Computed values

Calculations on CsKMoBr$_{6}$ in F$\bar{4}$3m, no. 216 with PET-OMat-S (machine-learned potential) yield a volume per atom of 35.7 Å3/atom.
Calculations on CoNiCu$_{3}$ in Imm2, no. 44 with EAM (force field) yield a volume per atom of 11.5 Å3/atom.
Calculations on La6CoSn2 in P-62m (+1.5% biaxial strain in the (0001) plane) with hybrid DFT (HSE06) yield a volume per atom of 31.4 Å3/atom.
Calculations on NbIrCuAl in P4$_{2}$/mmc, no. 131 with DFT (r2SCAN) yield a volume per atom of 14.7 Å3/atom.
With DFT (LDA), we obtain for Ru2Mn in P-3m1 (remark: not the ground state; doubtful) a volume per atom of 12.6 Å3/atom.
With SevenNet-l3i5 (machine-learned potential), we obtain for Mg$_{4}$Ta$_{2}$O$_{9}$ in P3, no. 143 a volume per atom of 11.4 Å3/atom. In experiments on Mg4Ta2O9 (P-3c1), the volume is 10.82 Å³/atom (diffraction).
Calculations on B2CeCo3 in P6/mmm ((0001) in-plane biaxial strain of +1%) with DFT-PBEsol yield a volume per atom of 10.7 Å3/atom. Experiment gives unstrained B2CeCo3 (P6/mmm) a volume of 11.23 Å³/atom (diffraction).
With DFT (r2SCAN), we obtain for GaAl4BP6 in Cm (+3% uniaxial strain along [010]) a volume per atom of 19.2 Å3/atom.
Calculations on HAlSO$_{5}$ in C2/c, no. 15 with MACE-MPA-0 (machine-learned potential) yield a volume per atom of 10.2 Å3/atom.
Calculations on C$_{12}$H$_{9}$NOS$_{2}$ in P2$_{1}$/c, no. 14 (at 2 GPa) with rVV10 (remark: doubtful: the cell isn't fully relaxed) yield a volume per atom of 9.7 Å3/atom. Experiment gives C12H9NOS2 (P21/c) at ambient pressure a volume of 11.04 Å³/atom (100 K, diffraction).
With DFT (r2SCAN), we obtain for CaB$_{2}$O$_{3}$F$_{2}$ in P31m, no. 157 a volume per atom of 9.2 Å3/atom.
Calculations on W2CoAl3 in R-3m with EAM (force field) (remark: doubtful: it relaxed to a cell whose proportions differ from the given one's by over 8%) yield a volume per atom of 15.3 Å3/atom.
With DFT (r2SCAN), we obtain for BaSrZn2Cl8 in I-4 a volume per atom of 26.7 Å3/atom.
With PET-OMat-S (machine-learned potential), we obtain for Rh$_{2}$CoPtAl$_{4}$ in R$\bar{3}$m, no. 166 a volume per atom of 13.4 Å3/atom.
Calculations on In$_{4}$GaSb$_{2}$As$_{3}$ in Cm, no. 8 (under biaxial strain of -1% in the (100) plane) with DFT (r2SCAN) yield a volume per atom of 29.4 Å3/atom.
Calculations on CsCl-type cobalt monosilicide in Pm$\bar{3}$m, no. 221 with DFT (r2SCAN) yield a volume per atom of 10.6 Å3/atom.